Comparing methods with experiment: volume

### La7Ni3 (P63mc)
| source | value | notes |
|---|---|---|
| PBE | 28.68 Å³/atom | calculated |
| PET-OMat-S (machine-learned potential) | 28.45 Å³/atom | calculated |
| r2SCAN | 28.44 Å³/atom | calculated |
| PET-OMAD-S (machine-learned potential) | 26.37 Å³/atom | calculated |
| MACE-MPA-0 (machine-learned potential) | 28.58 Å³/atom | calculated |
| PBEsol | 26.74 Å³/atom | calculated |
| measured | 28.83 Å³/atom | diffraction |

### KUSi2O7 (P4/mbm)
| source | value | notes |
|---|---|---|
| r2SCAN+U | 15.93 Å³/atom | calculated |
| measured | 15.69 Å³/atom | 293 K, diffraction |

### KAgP2O6 (P21/c)
| source | value | notes |
|---|---|---|
| r2SCAN | 14.77 Å³/atom | calculated |
| HSE06 | 15.39 Å³/atom | calculated |
| measured | 14.85 Å³/atom | diffraction |

### α1-Cr2P2O7 (C2/c)
| source | value | notes |
|---|---|---|
| r2SCAN+U | 11.92 Å³/atom | calculated |
| measured | 11.83 Å³/atom | 140 K, diffraction |